CaCO3 (Ama2): calculated and measured properties

Volume. In the lab it is 12.51 Å³/atom (293 K, diffraction) and 12.22 Å³/atom (diffraction). Calculations give 12.23 Å³/atom with GGA-PBEsol, 12.81 Å³/atom with GGA-PBE, 12.5 Å³/atom with PBE0, 12.25 Å³/atom with r²SCAN, 12.84 Å³/atom with PET-OMat-S (machine-learned potential), 12.85 Å³/atom with MACE-MPA-0 (machine-learned potential), 12.89 Å³/atom with SevenNet-l3i5 (machine-learned potential), 12.52 Å³/atom with HSE and 11.35 Å³/atom with LDA.